Computed values

vdW-DF2 run on Sr₂MnTe₂F₂ (P-4m2, No. 115) finished: maximum site-projected spin moment = 4.213 μ_B
GGA-PBEsol run on Be₁₂Cd₄Zn₈Te₂₃Br (P3m1, No. 156) (remark: doubtful: the moment doesn't fit the electron count, so bands are partly filled on this k-mesh) finished: maximum site-projected spin moment = 0.032 μ_B
r²SCAN run on VPt₃S₄Se₄ (Pm, No. 6) finished: maximum site-projected spin moment = 1.230 μ_B
AM05 run on cesium sodium iron chloride (I4/mmm, No. 139) finished: maximum site-projected spin moment = 3.917 μ_B; vs measured: Cs2NaFeCl6 (Fm-3m): ordered moment = 3.4 μB (for Fe, 1.5 K, neutron powder diffraction)
GGA-PBEsol run on Ba₂CuP₂O₈, (001)-cut slab, ≈13 Å thick, O → S substitution at the outermost O sites finished: maximum site-projected spin moment = 0.538 μ_B
LAK run on nickelous oxide (I4/mmm, No. 139) finished: maximum site-projected spin moment = 1.713 μ_B; vs measured: NiO (Fm-3m): ordered moment = 2.2 μB (for Ni, 300 K, magnetic X-ray scattering)
r²SCAN+rVV10 run on Ni2SiO4 (Fd-3m), Rh substituting for Ni, 1 in 16 finished: maximum site-projected spin moment = 1.683 μ_B
r²SCAN-L run on melilite-type Sr₂CuSi₂O₇ finished: maximum site-projected spin moment = 0.666 μ_B
LDA run on PbFCl-type gadolinium oxide chloride(1 0 0), 9.7 Å slab finished: maximum site-projected spin moment = 6.861 μ_B
PBEsol+D3(BJ) run on CeAgGe(11-20) (P6₃mc, No. 186), 9.0 Å slab finished: maximum site-projected spin moment = 0.870 μ_B
BLYP run on Fe-langasite Sr₃Fe₃Si₂NbO₁₄ (remark: not the ground state) finished: maximum site-projected spin moment = 3.908 μ_B; vs measured: ordered moment = 3.87 μB (for Fe, 1.8 K, neutron powder diffraction)
HSE run on MgMnIn₄Se₈ (R3m, No. 160) finished: maximum site-projected spin moment = 4.452 μ_B
r²SCAN run on Cs₂CaSe₂ (C2/c, No. 15), neutral Ca vacancy (VCa), 30-atom supercell finished: maximum site-projected spin moment = 0.201 μ_B
HSE run on europium(III) oxybromide (P4/nmm, No. 129) finished: maximum site-projected spin moment = 5.910 μ_B
GGA-PBEsol run on Fe₂HfF₈(1 1 0) (I-42m, No. 121), 7.0 Å slab finished: maximum site-projected spin moment = 3.502 μ_B
TASK run on Sr₂HFCl₂ (P-4m2, No. 115), neutral Sr vacancy (VSr), 24-atom supercell (remark: doubtful: differences from other cells or methods may come from unequal k-meshes, smearings or other settings) finished: maximum site-projected spin moment = 0.388 μ_B
r²SCAN+rVV10 run on TiMnPtAl (F-43m), (110) surface, 8.5 Å film finished: maximum site-projected spin moment = 4.199 μ_B
r²SCAN+rVV10 run on Ca2MnBiO6 (C2/m), (010) surface, 5.6 Å film (remark: not the ground state) finished: maximum site-projected spin moment = 1.746 μ_B
optPBE-vdW run on Na₂ZnFeF₆ (Amm2, No. 38) finished: maximum site-projected spin moment = 3.646 μ_B
r²SCAN+D3(BJ) run on potassium bromoplatinite (P4/mmm, No. 123), Te dopant on a Br site (TeBr), site fraction 1/16 (remark: doubtful: the result may have an error that comes from the set-up or the analysis) finished: maximum site-projected spin moment = 0.332 μ_B
TASK run on Ta₂VO₆(11-20) (P-31m, No. 162), 5.2 Å slab finished: maximum site-projected spin moment = 2.239 μ_B
LDA run on AgCoF₄ (Cmmm, No. 65) (remark: not the ground state; doubtful: the moment doesn't fit the electron count, so bands are partly filled on this k-mesh) finished: maximum site-projected spin moment = 2.813 μ_B
PBEsol+SOC run on GdO₂ (C2/m, No. 12) (remark: doubtful) finished: maximum site-projected spin moment = 6.734 μ_B, largest orbital moment magnitude on any atom = 0.017 μ_B
r²SCAN run on caesium nickel bromide (P6₃/mmc, No. 194) finished: maximum site-projected spin moment = 1.549 μ_B